Computed values

Within r²SCAN, ordered Zn₀.₅Cd₀.₅O (P4/mmm) is found to have a cell volume per atom of 11.6 Å^3/atom.
LaWN₃ (Pmc2₁) was studied in BEEF-vdW, where its cell volume per atom equals 13.4 Å^3/atom.
TiNbC2 (R3m) was studied in HSE06, where its cell volume per atom equals 10.8 Å^3/atom.
Within r2SCAN+rVV10, NiPd₂In₃ (P3̄m1) is found to have a cell volume per atom of 16.5 Å^3/atom.
KCuC₂ (P4/mmm) was studied in r²SCAN, where its cell volume per atom equals 22.3 Å^3/atom. In experiments on KCuC2 (P42/mmc), the volume is 22.92 Å³/atom (diffraction).
chalcostibite CuSbS2 (Pnma) (-1.6% uniaxial strain along [010]) was studied in r²SCAN, where its cell volume per atom equals 20.9 Å^3/atom. When unstrained CuSbS2 (Pnma) is measured, the volume is 20.70 Å³/atom (diffraction).
Within HSE06, Na2CaHfTe4 (P2/m) is found to have a cell volume per atom of 30.6 Å^3/atom.
ordered MgS₀.₅Te₀.₅ (P3m1) (-3% uniaxial strain along [0001]) was studied in sX-LDA, where its cell volume per atom equals 25.9 Å^3/atom.
Within HSE03, PdInSn (F4̄3m) is found to have a cell volume per atom of 22.2 Å^3/atom.
GaNbO₄ (F4̄3m) (+1.5% uniaxial strain along [110]) was studied in PBEsol, where its cell volume per atom equals 25.1 Å^3/atom. Experiment gives unstrained GaNbO4 (C2) a volume of 12.59 Å³/atom (diffraction).
AlBPSb (P3m1) was studied in r2SCAN+D3(BJ), where its cell volume per atom equals 19.2 Å^3/atom.
CoPt₃ (Pm3̄m) (+3% biaxial strain in the (001) plane) was studied in r²SCAN, where its cell volume per atom equals 14.9 Å^3/atom. As measured, unstrained CoPt3 (Pm-3m) has a volume of 14.06 Å³/atom (diffraction).
Within MS1, Au4In2Sn3BiSb2 (I-42m) is found to have a cell volume per atom of 25.1 Å^3/atom.
Within GAM, TaNbC (P31m) is found to have a cell volume per atom of 13.7 Å^3/atom.
Within OFR2, SrLiZn₂Ga (Imm2) is found to have a cell volume per atom of 20.6 Å^3/atom.
Within r²SCAN, Hg₄Cu (I4/mmm) is found to have a cell volume per atom of 21.7 Å^3/atom.
Y₆Zn₃AlGa₂ (Immm) (+1.2% uniaxial strain along [001]) was studied in HISS, where its cell volume per atom equals 23.1 Å^3/atom.
δ′-Ti₂N (I4₁/amd) (-3% biaxial strain in the (100) plane) was studied in SOGGA11, where its cell volume per atom equals 12.4 Å^3/atom. In the lab, unstrained Ti2N (I41/amd) shows a volume of 12.58 Å³/atom (diffraction).
InAl3P2Sb2 (R3m) (+0.5% biaxial strain in the (0001) plane) was studied in r2SCAN+D4+SOC, where its cell volume per atom equals 26.0 Å^3/atom.
CdIn₂GeSb₃As (Cm) was studied in HSE06, where its cell volume per atom equals 31.5 Å^3/atom.
InFeNAs (R3m) was studied in MACE-MPA-0 (machine-learned potential), where its cell volume per atom equals 16.6 Å^3/atom.
Within PBEsol, NbNi₆Si (P6̄m2) is found to have a cell volume per atom of 11.2 Å^3/atom.
La₂GaTe (P4/mmm) was studied in PBEsol, where its cell volume per atom equals 31.3 Å^3/atom.
ordered PbZnS₀.₅Se₁.₅ (R3m) was studied in LDA+U, where its cell volume per atom equals 26.1 Å^3/atom.
Ga2AlIn2N5 (R3m) was studied in PBEsol, where its cell volume per atom equals 12.8 Å^3/atom.
Within SCAN, SnPb2SiO8 (Cmmm) is found to have a cell volume per atom of 11.9 Å^3/atom.
HfZr4 (Immm) (+2% biaxial strain in the (010) plane) was studied in TM, where its cell volume per atom equals 23.2 Å^3/atom.
Within HSE06, Y3AlN4 (R3m) is found to have a cell volume per atom of 16.2 Å^3/atom.
KIBr₂ (R3̄m) was studied in MS1, where its cell volume per atom equals 38.9 Å^3/atom.
Hf₂ZrRh (P4/mmm) was studied in rSCAN, where its cell volume per atom equals 19.6 Å^3/atom.
Within r²SCAN, AcSeBr (P4/nmm) is found to have a cell volume per atom of 34.5 Å^3/atom.
Within PBEsol, AgInSe (Cmcm) is found to have a cell volume per atom of 24.1 Å^3/atom.